Simulation summary

## Ba8IrAg2Au (P2/m)
r2SCAN meta-GGA results
atomic volume: 48.4 Å³ per atom

## Ta2PtS7 (C2/m)
r²SCAN+rVV10 results
Bader volume averaged over Pt sites: 16.4 Å³
Bader volume averaged over Ta sites: 11.4 Å³
Bader volume averaged over S sites: 22.5 Å³

## LaNiZn3 (Cmcm)
r2SCAN meta-GGA results
first-neighbor distance r(Ni–Zn): 2.44 Å
first-neighbor distance r(La–Ni): 3.00 Å

## Ca6CuN (C2/m)
r²SCAN+rVV10 results
Im ε_inter at ħω = 0.5 eV: 55
Im ε_inter at ħω = 0.75 eV: 35
Im ε_inter at ħω = 1 eV: 18
Im ε_inter at ħω = 1.25 eV: 13
Im ε_inter at ħω = 1.5 eV: 7.6
Im ε_inter at ħω = 2 eV: 4.7

## HfZr3As2P2 (P3m1)
r2SCAN meta-GGA results
L*: 75
redness (a*): -1
b*: 4
chroma in the CIE L*a*b* colour space: 5

## Rh6Zn5Ge (Cmmm)
r2SCAN meta-GGA results
n(Rh 4d) per atom summed over filled states: 8.7
DOS-weighted average of E − EF over occupied Rh 4d states: -2.22 eV
n(Zn 3d) per atom summed over filled states: 10
DOS-weighted average of E − EF over occupied Zn 3d states: -6.89 eV
n(Ge 4s) per atom summed over filled states: 1.4
DOS-weighted average of E − EF over occupied Ge 4s states: -9.70 eV

## MnRu3Ga2 (Cmmm)
r2SCAN meta-GGA results
local magnetic moment on Mn: 3.31 Bohr magnetons

## Li14MgSi4 (I-42d)
r²SCAN + spin-orbit coupling results
Eg (r2SCAN+SOC): 0.24 eV

## Cs3Sn2I9 (P-3m1), 119Sn Mössbauer spectrum
r²SCAN+rVV10 results
Sn isomer shift δ (vs. CaSnO3 or SnO2): 2.53 mm/s
quadrupolar splitting for Sn: 0.16 mm/s
EFG tensor eigenvalue Vzz for Sn: -1.92 ×10²¹ V/m²
EFG asymmetry parameter η at the Sn site: 0.00

## LaPdGaN (P4/nmm)
r2SCAN meta-GGA results
ρλ along the worst axis: 20.7 ×10⁻¹⁶ Ω m²

## Mn6Si2B (P-62m)
r2SCAN meta-GGA results
saturation magnetization: 1.91 T
DOS spin polarization at EF: 0.0 %

## LaMnSb3 (Pbcm)
r²SCAN+rVV10 results
5d-projected local density of states at the Fermi level per eV per lanthanum atom: 0.24
4f-projected local density of states at the Fermi level per eV per lanthanum atom: 0.080
3d-projected local density of states at the Fermi level per eV per manganese atom: 0.31
5s-projected local density of states at the Fermi level per eV per antimony atom: 0.031
5p-projected local density of states at the Fermi level per eV per antimony atom: 0.28

## Rb3MoN3 (Cmcm)
r2SCAN meta-GGA results
me*[001]: 0.23 mₑ
conduction-band effective mass along b: 2.5 mₑ
electron effective mass along [100]: 2.5 mₑ

## MoPd5Zn4 (P4/mmm)
r2SCAN meta-GGA results
bulk modulus: 176 GPa

## Ti4Fe3Ru (P4/mmm)
r2SCAN meta-GGA results
first-neighbor distance r(Ti–Fe): 2.56 Å
first-neighbor distance r(Ti–Ru): 2.62 Å

## Rb2KMoF6 (Fm-3m)
r²SCAN+U results
atomic volume: 18.7 Å³ per atom
measured: volume 17.69 Å³/atom (diffraction)

## CsAgHBr3 (C2/m)
r²SCAN + spin-orbit coupling results
hole-band spin splitting: 0.00 meV
spin-splitting parameter α of the valence band: 0.00 eV Å
energy separation of the spin-split conduction bands: 0.00 meV
CB spin-splitting coefficient α: 0.00 eV Å

## CdTh(PO4)2 (P-1)
r2SCAN meta-GGA results
n(P 3p) per atom summed over filled states: 1.0
normalized first moment of the occupied P 3p projected density of states about the VBM: -4.97 eV
n(O 2p) per atom summed over filled states: 5.0
normalized first moment of the occupied O 2p projected density of states about the VBM: -2.71 eV

## CsAgCo2Br6 (C2/c)
r²SCAN+U+rVV10 results
atomic volume: 31.3 Å³ per atom

## Mn3Ni2Si (Fd-3m)
r2SCAN meta-GGA results
first-neighbor distance r(Ni–Si): 2.32 Å
first-neighbor distance r(Mn–Ni): 2.52 Å

## Zn4Ga (C2/m)
r2SCAN meta-GGA results
C11: 209 GPa
C12: 49.9 GPa
C13: 53.3 GPa
C22: 102 GPa
C23: 61.3 GPa
C33: 93.0 GPa

## Sn2B2O5 (P1)
r2SCAN meta-GGA results
C24: -1.7 GPa
C25: 2.3 GPa
C26: -13.5 GPa
C34: 7.7 GPa
C35: 18.3 GPa
C36: -6.6 GPa

## Cu2CdF8 (I422)
HSE06 hybrid DFT results
calculated minimum direct energy gap: 3.71 eV
bandgap calculated with spin–orbit coupling (SOC): 3.67 eV

## GdRuC2 (Cmcm)
r2SCAN meta-GGA results
C11: 436 GPa
C12: 93.1 GPa
C13: 134 GPa
C22: 294 GPa
C23: 59.6 GPa
C33: 324 GPa